* Mg2NiAu intermetallic (No. 225): r²SCAN theoretical density 8.108 g/cc, average nearest-neighbor distance 2.725 Å, lattice parameter a 6.293 Å, average of the 8 shortest interatomic distances from the Au site 2.725 Å
* ZrHf2CN (No. 160): HISS density of states within about 0.2 eV of the Fermi energy 0.427 states/eV per atom
* chalcopyrite CdSiSb2: r²SCAN V/N 30 Å^3/atom
* AgNi3Al4 intermetallic (No. 65): SevenNet-l3i5 (machine-learned potential) (remark: doubtful: it relaxed to a cell whose proportions differ from the given one's by over 8%) V/N 13 Å^3/atom
* GeGaAsTe (P3m1): rev-vdW-DF2 calculated band-gap energy 0.0 eV
* SnZrCl6 (tin zirconium chloride) (No. 148), +0.8% uniaxial strain parallel to [0001]: DD-r2SCANH calculated lowest direct band-gap energy E_dir 4.230 eV
* ZnCd2S2Te (No. 119): PBEsol (remark: doubtful) relative permittivity εr (electronic contribution, averaged over directions) 8.028, static refractive index n(0) averaged over directions 2.833
* InAgAs2 (P2/m): BEEF-vdW (remark: doubtful) avg. Fermi velocity vF 6.504 10⁵ m/s
* rock-salt scandium monosulphide (No. 225), +2.4% uniaxial strain parallel to [110]: LDA lowest zone-centre optic mode frequency (negative when imaginary) 329.4 cm-1
* Pb2TeI2 (No. 166): vdW-DF3-opt2 lowest zone-centre optic mode frequency (negative when imaginary) 39.31 cm-1
* Be2Zn4S2Te3Se (C2): PET-MAD-S 1.6 (machine-learned potential) polycrystalline shear wave velocity 2.633 km s⁻¹, Debye temperature from elastic constants 309.3 K
* GaAlB2P4 (Amm2): revM06 calculated band-gap energy 2.7 eV
* CaF2 (Fm-3m): AFQMC bulk modulus B 89 GPa; vs lab value: bulk modulus = 82 GPa (fluorite, Brillouin scattering)
* RbK3Na4S4 (rubidium potassium sodium sulfide) (No. 107), under +3.6% shear between [100] and [001]: HSE06 calculated band-gap energy 3.5 eV
* zinc orthosilicate-III (No. 62), ε_biax = +1% in the (010) plane, all other strains zero: DD-PBE0 calculated band-gap energy 6.3 eV; vs lab value: unstrained Zn2SiO4 (willemite, R-3): band gap = 5.4 eV
* Ti2Zr2GeSi (No. 99): PBEsol V/N 17 Å^3/atom